First-principles data

crystal & space group & system & lab value & theory & remark & calculated bandgap energy [eV] \\
\hline
monoclinic SnSi$_{2}$ & C2/m & - & - & vdW-DF & - & 0.00 \\
3R-MoSSe & - & (0001) biaxial strain, ε = +1% & MoSSe (P3m1): band gap 1.96 eV (film, 1 layer, 13 K, scanning tunnelling spectroscopy) & HSE06@PBE & - & 1.09 \\
monoclinic ZnCd$_{2}$Te$_{3}$ & Cc & - & - & revPBE+D3(BJ) & - & 1.01 \\
monoclinic Ga$_{3}$PAs$_{2}$ & Cm & [010] axis strained uniaxially by +2% & - & HSE06@PBE & - & 1.18 \\
InGaAl2O6 & Cm & +4.5% biaxial strain in the (100) plane & - & HSE06@PBE & - & 4.18 \\
KLaHfTiO6 & F-43m & at 12 GPa & - & optB88-vdW & - & 2.60 \\
hexagonal Ga$_{4}$N$_{3}$P & P$\bar{6}$m2 & - & - & PBE+D3(BJ) & - & 0.00 \\
hexagonal Fe$_{5}$Y & P6/mmm & (0001) biaxial strain, ε = -2% & - & PBEsol & - & 0.00 \\
CoCdBr$_{4}$ & - & isolated sheet & - & PBE & - & 0.53 \\
tetragonal ZrHfCN & P4/mmm & - & - & BLYP & - & 0.00 \\
cubic AgCs$_{2}$SbF$_{6}$ & Fm$\bar{3}$m & - & - & PBEsol & - & 2.19 \\
trigonal Hg$_{3}$S$_{2}$Se & P3m1 & - & - & r²SCAN0+D4 & - & 0.65 \\
monoclinic Ga$_{5}$InP$_{6}$ & Cm & (001) biaxial strain, ε = -1.5% & - & PBE0@PBE & - & 2.68 \\
trigonal CdPbS$_{2}$ & P3m1 & external pressure of 4 GPa & - & PBEsol & - & 0.79 \\
rhombohedral AlYO$_{3}$ & R3m & - & - & GW (G₀W₀@PBE) & - & 4.73 \\
monoclinic Cd$_{4}$SiS$_{6}$ & Cc & - & band gap 2.75 eV (monoclinic) & LDA & - & 1.32 \\
zinc blende Si$_{0.5}$Ge$_{0.5}$ & - & (001) in-plane biaxial strain of -2.25%, no out-of-plane cell relaxation & Si0.5Ge0.5 (alloy, amorphous): optical gap 1.45 eV (film, hydrogenated a-Si,Ge:H, about 50 at.% Ge, glow discharge, Tauc plot) & HSE06 & - & 0.95 \\
monoclinic ordered GaTe$_{0.5}$Se$_{0.5}$ & Cm & sheared by +1.5% between the [100] and [010] axes & GaTe0.5Se0.5 (alloy, monoclinic, C2/m): band gap 1.8 eV (nanostructure, photoluminescence) & PBE+D3(BJ) & - & 0.00 \\
PtNi2PdGe2Si2 & Pm & on the lattice of PtCoNi2Ge2Si2 & - & rSCAN & - & 0.00 \\
rhombohedral ordered LiTa$_{0.5}$Nb$_{0.5}$O$_{3}$ & R3 & [0001] axis strained uniaxially by +3.6% & - & LDA & - & 3.30 \\
brannerite-type ZnV2O6 & C2/m & -2.4% uniaxial strain along [010] & unstrained ZnV2O6 (C2/m): band gap 2.09 eV (powder, diffuse reflectance) & PBEsol & doubtful: the cell isn't fully relaxed & 2.24 \\
rhombohedral AgNO$_{3}$ & R$\bar{3}$c & - & - & r²SCAN & - & 0.00 \\
ordered Cd$_{0.5}$Zn$_{0.5}$Cl$_{2}$ & - & isolated sheet & - & HSE06 & - & 5.49 \\
Hf3ZrO8 & P-4m2 & +1.6% biaxial strain in the (110) plane, other dimensions held & - & LDA & - & 4.26 \\